Computed values

At the WC level, magnesium titanium fluoride (MgTiF$_{6}$) (Fm$\bar{3}$m) shows a calculated band gap of 4.69 eV.
According to BLYP, TaIrSi (F-43m) (-2.25% biaxial strain in the (001) plane) has an energy relative to the unstrained cell of 14.72 meV/atom and a mean in-plane stress, positive in tension of -5.822 GPa.
Measurements on TiNiSb (F-43m) find a volume of 16.87 Å³/atom (diffraction). At the PBEsol level, titanium nickel antimonide (TiNiSb) (P4/nmm) shows a volume of 16.2 Å³ per atom.
At the TM level, D022 Al$_{3}$V (uniaxial [100] strain of +0.8%) shows a volume of 14.4 Å³ per atom.
At the r2SCAN level, VAl intermetallic (Cmmm) shows a density of 4.613 g/cm³, a mean distance to the nearest neighbour of 2.641 Å, a lattice constant a of 3.557 Å, a lattice constant b of 3.906 Å, a lattice constant c of 4.038 Å and a mean distance from the Al site to its 8 nearest neighbours of 2.666 Å.
According to SevenNet-l3i5 (machine-learned potential), Sr3Sc2O6 (I4/mmm) has a lowest optical phonon at the zone centre (negative if imaginary) of 57.83 cm⁻¹.
According to PBEsol+DMFT, GeS$_{4}$V (I4$_{1}$md) has a largest lasting moment of a d shell in the paramagnet of 0.647 μB, a largest instantaneous moment of a d shell of 1.842 μB and a mass enhancement of the quasiparticles of 1.782.
At the PBEsol level, BGaIn$_{2}$P$_{2}$Sb$_{2}$ (Pmm2) shows a formation energy of 0.10 eV per atom.